Calculated properties

## Cu2ZnSnS4 (No. 82)
r2SCAN+D3 results
a-axis length: 5.383 Å
c-axis length: 10.763 Å
experiment: a = 5.411, c = 10.831 Å (powder, XRD)

## Sm2Mn3Sb4S12 (No. 12)
vdW-DF2 results
cell volume per atom: 24.5 Å3/atom
experiment: volume = 22.05 Å³/atom (293 K, diffraction)

## L12 FePt3
BLYP results
remark: in its own antiferromagnetic order
net magnetization: 0.00 Bohr magnetons per atom
experiment: Fe0.25Pt0.75 (alloy, Fm-3m): saturation moment per atom = 0.94 μB (4.2 K, magnetization)

## YCrO4 (No. 141)
B3LYP results
K_0: 128 GPa
experiment: bulk modulus = 136 GPa (zircon, powder, 300 K, high-pressure XRD)

## MgAl2O4 spinel (Fd-3m)
vdW-DF-cx results
longitudinal sound velocity: 9.50 km/s
speed of sound (shear): 5.26 km/s
characteristic Debye temperature Θ: 809 K
experiment: longitudinal speed of sound = 9.714 km/s (spinel, single crystal, 298 K, Hill average from single-crystal elastic constants, ultrasonic pulse), transverse speed of sound = 5540 m/s, or 5.54 km/s (spinel, polycrystal), Debye temperature = 861.4 K (spinel, single crystal, 298 K, from elastic constants, Hill average from single-crystal elastic constants)

## sphalerite ZnTe
BEEF-vdW results
isotropic shear modulus: 21.0 GPa
Young's modulus (isotropic average): 53.4 GPa
Poisson coefficient ν in the isotropic approximation: 0.275
stiffness matrix element C11: 57.9 GPa
stiffness matrix element C12: 30.3 GPa
stiffness matrix element C13: 30.3 GPa
experiment: shear modulus = 23.5 GPa, Young's modulus = 61 GPa (literature aggregate value), Poisson's ratio = 0.3, C11 = 71.1 GPa (298 K), C12 = 40.7 GPa (cubic)

## LaTe3 (Cmcm)
revPBE+D3 results
longitudinal sound velocity: 3.53 km/s
speed of sound (shear): 2.02 km/s
characteristic Debye temperature Θ: 208 K
experiment: Debye temperature = 180.4 K (single crystal, calorimetric, relaxation calorimetry)

## NaBH4 (P42/nmc)
optB88-vdW results
cell volume per atom: 8.9 Å3/atom

## alpha-Fe2O3 (R-3c)
PBE0 results
isotropic shear modulus: 93.9 GPa
Young's modulus (isotropic average): 247 GPa
Poisson coefficient ν in the isotropic approximation: 0.314
stiffness matrix element C11: 372 GPa
stiffness matrix element C12: 177 GPa
stiffness matrix element C13: 143 GPa
experiment: shear modulus = 91 GPa (hematite, 298 K, isotropic average), Young's modulus = 228 GPa (298 K), Poisson's ratio = 0.308 (hematite, polycrystal, 298 K, ultrasonic interferometry), C11 = 355.9 GPa (single crystal, 298 K, ultrasonic)

## perovskite NaMnF3
rev-vdW-DF2 results
site-resolved spin magnetic moment of Mn: 4.13 μB

## 1T-CrTe2 (P-3m1)
HSEsol results
characteristic Debye temperature Θ: 171 K

## Cr2N (P-31m)
r2SCAN+D4 results
ΔH_f: -0.48 eV/atom
experiment: formation enthalpy = -30.5 kcal/mol (298 K)